Compound, Space group, Case, Theory, Result, experiment
RbNdSe2, R-3m, -, PBE, volume 33.3 Å³/atom, "volume = 31.93 Å³/atom (153 K, diffraction)"
cobalt dioxide, Pnnm, "double counting: following, kelvin: 600", "PBEsol+DMFT at 600 K, paramagnetic", "paramagnet's gap by DMFT 0.0 eV; mass enhancement by DMFT 1.9; electronic heat capacity coefficient γ by DMFT, per formula unit 18.9 mJ/(mol K²); paramagnet's largest lasting local moment along one axis by DMFT 0.6 μB; largest instantaneous local moment along one axis by DMFT 1.53 μB", -
RbTcF8, I4mm, -, r2SCAN, density 3.68 g/cm³; energy above competing phases -60 meV/atom; cohesive energy 3.61 eV/atom, -
perovskite potassium nickel trifluoride, -, -, "r²SCAN linear response, mean field", mean-field Néel temperature by linear response 406 K, -
La2Ag2O5, Pbam, "double counting: following, kelvin: 600", "PBEsol+DMFT at 600 K, paramagnetic", "paramagnet's gap by DMFT 0.0 eV; mass enhancement by DMFT 1.13; electronic heat capacity coefficient γ by DMFT, per formula unit 7.1 mJ/(mol K²); paramagnet's largest lasting local moment along one axis by DMFT 0.09 μB; largest instantaneous local moment along one axis by DMFT 0.65 μB", -
KFe(CN)3, R3m, -, r2SCAN, volume 15.4 Å³/atom, -
ScMnRh2, Fm-3m, -, PBE, volume 15.4 Å³/atom, -
CaY₄Ni₂Bi, I4/mcm, -, r2SCAN, density 5.94 g/cm³; energy above competing phases 81 meV/atom; cohesive energy 4.22 eV/atom; states at Fermi level 0.74 per eV per atom, -
Hg2SeO2F2, P2/c, -, r²SCAN+rVV10, volume 17.3 Å³/atom, -
Y₂MnFeO₆, P2₁/m, -, r²SCAN+U, net magnetic moment 0.00 μB/atom, -
Ba₂Cu₂CoO₂S₂, I4/mmm, -, r2SCAN, volume 17.3 Å³/atom, -
CaCuOBr, R3̄m, -, r2SCAN, formation energy -1.76 eV/atom, -